Computed values

At the PBE level, ordered Hf0.5Ti0.5O2 (space group P-421m) (-2.4% (110) biaxial strain, out-of-plane dimension fixed) (remark: doubtful) shows a strain-induced change in total energy of 26.70 meV atom⁻¹.
At the r²SCAN level, SrLaFeTiO6 (space group F-43m) (in the BaLaFeTiO6 lattice) shows a highest spin moment of any atom of 4.103 μ_B.
According to PBEsol, Ca6SnBiN2 (space group Fm-3m) has an incompressibility of 59 GPa.
According to PBE+D3(BJ), Pb4C3Ge (space group P-43m) has an atomic volume of 22.4 Å3/atom.
At the MACE-MPA-0+D3(BJ) (machine-learned potential) level, BiAlO3 (space group R-3c) shows an atomic volume of 10.9 Å3/atom.
According to LDA, Mg (space group R-3m) has an atomic volume of 21.6 Å3/atom. When Mg (P63/mmc) is measured, the volume is 23.79 Å³/atom (diffraction).
At the PBEsol+D3(BJ) level, ordered Ga0.5Al0.5Sb (space group P3m1) shows a direction-averaged hole mass mh (harmonic mean) of 0.117 m₀.
According to PET-OMat-S (machine-learned potential), aluminum monophosphide (space group R-3m) has an atomic volume of 21.5 Å3/atom.
According to PBEsol, Mg4TeO7 (space group F-43m) (-3.6% biaxial strain in the (001) plane) has a me* of 0.30 m₀.
According to r²SCAN, ordered Si0.5Ge0.5 (space group P63/mmc) (remark: doubtful: it includes the strain energy of another functional's geometry) has an energy per atom referenced to the Pm structure of 450.7 meV atom⁻¹.
According to PBE, breithauptite (NiSb) (space group P63/mmc) has an E_form of -0.27 eV per atom. In the lab, it shows a formation enthalpy of -20 kcal/mol (298 K).
According to PBE+D3(BJ), NiSbTe4 (space group P2/m) (-1.6% biaxial strain parallel to (010)) has an atomic volume of 25.4 Å3/atom.
According to MACE-MPA-0 (machine-learned potential), Zn4ReGa (space group F-43m) has an E_form of 0.29 eV per atom.
According to PBEsol, Ni6Sn2BiSb (space group Pmm2) has an atomic volume of 15.5 Å3/atom.
According to SevenNet-0 (machine-learned potential), HfNbO4 (space group I41/amd) has a Voigt–Reuss–Hill shear modulus of 73.74 GPa, a VRH-averaged elastic modulus E of 198.9 GPa, an elastic modulus C11 of 396.2 GPa, an elastic modulus C12 of 131.7 GPa, an elastic modulus C13 of 127.7 GPa and an elastic modulus C33 of 408.6 GPa.
According to MACE-MPA-0 (machine-learned potential), Sr3Zr2SnO9 (space group P4/mmm) has an atomic volume of 14.5 Å3/atom.
According to PET-OMat-S (machine-learned potential), YSn2Pb (space group P4/mmm) has a lowest zone-center optical phonon frequency (negative if imaginary) of 70.37 cm-1.
According to PBE, ordered Sn0.5Si0.5O2 (space group Cmmm) (ε_[001] = -0.5%, uniaxial) has a strain-induced change in total energy of 0.320 meV atom⁻¹ and a uniaxial stress (tension positive) of -1.760 GPa.
At the PBE level, MgZn5O6 (space group P3m1) (+1.6% biaxial strain parallel to (10-10)) shows a lattice constant c of 16.08 Å, a mass density of 4.927 g/cm³, an average nearest-neighbor distance of 2.009 Å, a minimum first-shell distance around Mg of 1.990 Å, a distance from magnesium to the furthest atom in its first coordination sphere of 2.013 Å and a (10-10) out-of-plane strain of -1.618 %.
According to LDA, In2GaAlAs4 (space group R3m) (-1.5% uniaxial strain along [0001]) has a unit cell dimension a of 4.141 Å, a lattice constant c of 39.86 Å, a mass density of 5.269 g/cm³, an average nearest-neighbor distance of 2.483 Å, a minimum first-shell distance around Al of 2.431 Å and a distance from aluminum to the furthest atom in its first coordination sphere of 2.491 Å.
At the PET-OMAD-S (machine-learned potential) level, ordered MoSi1.5Ge0.5 (space group Amm2) shows a lowest zone-center optical phonon frequency (negative if imaginary) of 181.9 cm-1.
At the PBEsol level, ScAu2 (space group I4/mmm) shows a unit cell dimension a of 3.511 Å, a lattice constant c of 8.682 Å, a mass density of 13.62 g/cm³ and an average nearest-neighbor distance of 2.849 Å. In experiments on it, a = 3.508, c = 8.725 Å (MoSi2 type).
At the GW (G0W0 from PBE) level, ordered Ba0.5Ca0.5TiO3 (space group Amm2) (in the BaSrTi2O6 lattice) shows a calculated band gap of 3.60 eV.
According to MACE-MPA-0 (machine-learned potential), Ta3Ni3Ge2Si (space group P-6) has an incompressibility of 196 GPa.
According to PBE, Tl3NSe3 (space group R3m) has an atomic volume of 27.7 Å3/atom.
According to r2SCAN+D3(BJ), MgAl2O4 spinel (space group Fd-3m) has a me* of 0.39 m₀.
According to HSE06@PBE, LiBO2 (space group P21/c) (-2.25% uniaxial strain along [001]) has a calculated lowest direct bandgap of 7.643 eV. As measured, unstrained LiBO2 (P21/c) has an optical gap of 7.56 eV (vacuum-UV transmission cutoff).
According to r2SCAN+rVV10, ordered MnPS1.5Se1.5 (space group R3) (-0.5% biaxial strain parallel to (0001)) has a net spin moment of 0.00 μB per atom.
At the SevenNet-l3i5+D3(BJ) (machine-learned potential) level, zinc-blende hafnium(IV) carbide (ε = +2.4% along [111], all other strain components zero) shows a lowest zone-center optical phonon frequency (negative if imaginary) of 463.2 cm-1.
At the PBEsol level, CaCu5-type LaCo5 shows a net spin moment of 1.16 μB per atom. Measurements on it find a saturation moment per atom of 1.18 μB (CaCu5 type).
At the r²SCAN level, Li2InPb (space group Fm-3m) (+3% biaxial strain parallel to (001)) shows an atomic volume of 21.1 Å3/atom.
According to LDA, TiVO4 (space group Pc) (+0.75% biaxial strain in the (001) plane) has a net spin moment of 0.16 μB per atom.